Ag3Ge5P6 (I-43m): theory against experiment

### Lattice thermal conductivity at 300 K
| source | value | notes |
|---|---|---|
| Boltzmann equation in the hybrid HSE06, by the Boltzmann equation in HSE06 | 0.73 W/(m K) | calculated |
| measured | 1.2 W/(m K) | thermal conductivity, 300 K, lattice part, approximate value |

### Band gap
| source | value | notes |
|---|---|---|
| DD-RSH-CAM with spin-orbit coupling | 0.84 eV | calculated |
| DD-r²SCANH with spin-orbit coupling | 0.90 eV | calculated |
| HSE | 0.93 eV | calculated |
| an optimally tuned hybrid with spin-orbit coupling | 0.82 eV | calculated |
| G0W0 with spin-orbit coupling | 0.89 eV | calculated |
| r²SCAN+rVV10 | 0.65 eV | calculated |
| r²SCAN | 0.68 eV | calculated |
| measured | 0.76 eV | single crystal, p-type |

### Volume
| source | value | notes |
|---|---|---|
| HSE | 19.86 Å³/atom | calculated |
| r²SCAN+rVV10 | 19.58 Å³/atom | calculated |
| r²SCAN | 19.85 Å³/atom | calculated |
| measured | 19.64 Å³/atom | diffraction |